Calculations on cubic HfAuAl (#216) with PBEsol on HSE06 bands + spin-orbit coupling yield an electron mobility at 300 K (mean over directions) of 367.2 cm²/(V s), an electron mobility at 300 K (in the strained plane, on average) of 367.2 cm²/(V s) and an electron mobility at 300 K (normal to the strained plane) of 367.2 cm²/(V s).
With AM05, we obtain for tetragonal CsRbCaCl<sub>4</sub> (#107) (under biaxial strain of -2.4% in the (001) plane) a volume of 33.8 Å³/atom.
With rVV10, we obtain for trigonal HfNbPtS<sub>6</sub> (#156) (fixed HfTiPtS<sub>6</sub> cell) a lowest optical phonon at the zone centre (negative if imaginary) of 25.24 cm⁻¹.
With rVV10, we obtain for tetragonal SrMnAs (#129) (remark: not the ground state) a net moment of 0.64 μB/atom.
Calculations on rhombohedral Ta<sub>2</sub>W<sub>4</sub>Mo (#166) with optPBE-vdW yield a volume of 16.7 Å³/atom.
Calculations on rhombohedral SrCu<sub>2</sub>Sn (#166) with r2SCAN meta-GGA yield a resistivity times mean free path, ρλ (in the basal plane) of 16.07 10⁻¹⁶ Ω m² and a resistivity times mean free path, ρλ (along c) of 41.05 10⁻¹⁶ Ω m².
With HISS+SOC, we obtain for rhombohedral PbGe<sub>3</sub>O<sub>8</sub> (#148) (remark: doubtful: the cell and its end members may not have kept one structure) an energy of mixing from PbO2 and GeO2 in the Pa-3 structure of -15.16 meV/atom.
Calculations on tetragonal Sn<sub>4</sub>O<sub>5</sub> (#87) with r2SCAN meta-GGA yield a lowest optical phonon at the zone centre (negative if imaginary) of -321.9 cm⁻¹.
With DFT-LDA, we obtain for cubic AgSc<sub>2</sub>Au (#225) a density of states within about 0.2 eV of the Fermi level of 0.818 states/eV per atom and a mean Fermi velocity of 3.998 10⁵ m/s.
With BLYP, we obtain for Sr2Ca2SbBiO (I4mm) (-2% uniaxial strain along [001]) an energy relative to the unstrained cell of 2.355 meV/atom and a uniaxial stress, positive in tension of -1.264 GPa.
Calculations on tetragonal SrAg<sub>2</sub>P<sub>4</sub> (#139) (fixed SrPd<sub>2</sub>P<sub>4</sub> cell) with HSE06 hybrid DFT yield a calculated band gap of 0.00 eV.
Calculations on monoclinic Hg<sub>2</sub>MgZn<sub>3</sub>S<sub>6</sub> (#8) (applied [001]–[010] shear of +4.5%) with r2SCAN meta-GGA (remark: without LO-TO splitting) yield a top optical phonon of 361 cm-1.
Calculations on CoAuBi3 (P21/m) with HSE06 hybrid DFT yield a density of states within about 0.2 eV of the Fermi level of 0.341 states/eV per atom.
With DFT (PBEsol), we obtain for cubic Ti<sub>6</sub>PtAl (#200) (remark: without LO-TO splitting) a top optical phonon of 310 cm-1.
Calculations on rhombohedral ordered Mg<sub>0.2</sub>Zn<sub>0.8</sub>S<sub>0.6</sub>Se<sub>0.4</sub> (#160) (uniaxial [1-100] strain of +2.4%) with r2SCAN meta-GGA (remark: without LO-TO splitting) yield a top optical phonon of 382 cm-1.
Calculations on trigonal InCuS<sub>2</sub> (#156) with mTASK yield a calculated band gap of 0.98 eV. In experiments on InCuS2 (chalcopyrite, I-42d), the band gap is 1.53 eV (single crystal, 300 K, spectroscopic ellipsometry).